Computed values

VO in P4/nmm, +0.75% shear strain between [100] and [001]; HSE (remark: doubtful: the cell may not be fully relaxed); density of states within about 0.2 eV of the Fermi energy 0.472 states/eV per atom; ⟨vF⟩ 5.002 10⁵ m/s; E_strained − E_unstrained -0.295 meV per atom; shear stress σs -1.013 GPa
ordered Sn₀.₅Ge₀.₅P in I4̄2d, tetragonal; PET-OMAD-S (machine-learned potential); ΔEf 0.13 eV per atom
As₂SSe₂ in R3̄m, rhombohedral, (0001)-plane biaxial strain: +3%; rVV10; E_strained − E_unstrained 13.76 meV per atom; direction-averaged in-plane stress σip (positive for tension) 3.040 GPa
RuAl₂ in Fddd, orthorhombic, under 3 GPa; LDA; mean atomic volume 13.3 Å3/atom
Ca4NAsTe in Cmcm; PET-OMAD-S (machine-learned potential) (remark: without LO-TO splitting); top zone-centre optical mode 487 cm^-1
Ti3Ir2AgGaAl2 in Amm2; GGA-PBEsol; mean atomic volume 15.2 Å3/atom
CsScSe₂ in C2/c, monoclinic; GGA-PBEsol (remark: without LO-TO splitting); top zone-centre optical mode 364 cm^-1
Ge₃SnS₃Se in R3m, rhombohedral; HSE (remark: doubtful: it relaxed to a cell whose proportions differ from the given one's by over 8%); ΔEf -0.20 eV per atom
TiCoPtGa in I4̄m2, tetragonal, under 4 GPa; MACE-MPA-0 (machine-learned potential); mean atomic volume 13.6 Å3/atom
Ga₄N₃P in Cm, monoclinic; HISS; mean atomic volume 13.1 Å3/atom
ilmenite-type magnesium metagermanate in R3̄, rhombohedral, +1% [0001] uniaxial strain; ωB97X; theoretical bandgap energy 11.07 eV; vs experiment: unstrained MgGeO3 (Pbca): optical gap = 5.68 eV (polycrystal, 295 K, diffuse reflectance)
Y₃Sc₃AuSi₂ in P6̄2m, hexagonal; HSE; density of states within about 0.2 eV of the Fermi energy 1.104 states/eV per atom
Hg3MgSeTe3 in Pmm2; GGA-PBEsol; bulk elastic modulus 42 GPa
ZrCdAg₂ in I4̄m2, tetragonal; r²SCAN; density of states within about 0.2 eV of the Fermi energy 0.402 states/eV per atom; ⟨vF⟩ 5.068 10⁵ m/s; polarization-averaged intraband plasma energy 3.907 eV; intraband plasma energy for polarisation parallel to the basal plane 3.895 eV; ħω_p,c 3.931 eV; orientationally averaged ρλ figure of merit 17.92 10⁻¹⁶ Ω m²
Mg₃CdSSeTe₂ in Cm, monoclinic, under 2 GPa; LDA; theoretical bandgap energy 1.46 eV
InAlSb2 in Pmmn; r²SCAN; mean atomic volume 25.3 Å3/atom
Sr₂Ni₂Ru₂Si₃Ge in C2, monoclinic, +1.5% biaxial strain in (001), no Poisson relaxation; HSE; theoretical bandgap energy 0.00 eV
SbB4P3As2 in R3m, at 6 GPa; r²SCAN (remark: without LO-TO splitting); top zone-centre optical mode 807 cm^-1
V2Zn2C in R-3m; HSE; c33 209.0 GPa; c44 19.16 GPa; polycrystalline Poisson's ratio ν (Hill average) 0.369; polycrystalline longitudinal sound velocity 5.171 km/s; transverse wave speed cT in a polycrystalline solid 2.354 km/s; Debye temperature from elastic wave velocities 340.7 K
WPtAu in I4mm, on the lattice of WPtNi; HSEsol; theoretical bandgap energy 0.00 eV
rock-salt SnTe in Fm-3m, +3% uniaxial strain along [110]; GGA-PBEsol (remark: doubtful: the k-mesh, or the interpolation on it, may be too coarse); lowest zone-center optical phonon frequency (negative if imaginary) -27.01 cm^-1
L12 zirconium trialuminide; HISS; density of states within about 0.2 eV of the Fermi energy 0.445 states/eV per atom; ⟨vF⟩ 7.509 10⁵ m/s
TaZnGaMg in I4̄m2, tetragonal; HISS; density of states within about 0.2 eV of the Fermi energy 0.696 states/eV per atom; ⟨vF⟩ 3.964 10⁵ m/s; Voigt–Reuss–Hill shear modulus 59.33 GPa; polycrystalline Young's modulus (Hill) 151.6 GPa; c11 166.9 GPa; c12 76.05 GPa
BaSI in Immm, orthorhombic; PET-MAD-S 1.6 (machine-learned potential) (remark: without LO-TO splitting); top zone-centre optical mode 493 cm^-1
W₈Al₃C in P422, tetragonal; AM05; density of states within about 0.4 eV of the Fermi energy 0.631 states/eV per atom
ZrPd2Sn in Fm-3m; GGA-PBEsol (remark: without LO-TO splitting); top zone-centre optical mode 162 cm^-1
ordered Ga₀.₅Al₀.₅N in Pmn2₁, orthorhombic; r²SCAN; unit cell dimension a 3.144 Å; unit-cell parameter b 5.445 Å; lattice constant c 5.088 Å; ρ 4.756 g/cm3; average nearest-neighbor distance 1.899 Å
CaMgFe₄O₆ in C2/m, monoclinic; GGA-PBEsol; density of states within about 0.4 eV of the Fermi energy 0.525 states/eV per atom; spin polarization P close to the Fermi level -93.05 %; maximum zone-centre vibrational frequency of the computational cell 522.0 cm^-1; maximum site-projected spin moment 3.511 Bohr magnetons
CeCuOTe in P4/nmm, tetragonal; MACE-MPA-0 (machine-learned potential); ΔEf -1.86 eV per atom
Ba₄Ge₃O₁₀ in I4/mmm, tetragonal, +0.75% [110] uniaxial strain; LC-ωPBE; theoretical minimum direct energy gap 7.642 eV; E_strained − E_unstrained 0.634 meV per atom; uniaxial stress (tension positive) 2.089 GPa
Cd₂HgSSe₂ in P3m1, trigonal; GGA-PBEsol; bulk elastic modulus 54 GPa
CdO in Fm-3m, -2.4% uniaxial strain along [001], other dimensions held; PET-OMat-S (machine-learned potential) (remark: without LO-TO splitting); top zone-centre optical mode 297 cm^-1; vs experiment: unstrained CdO (rocksalt, Fm-3m): highest zone-centre phonon = 262 cm⁻¹ (infrared measurements)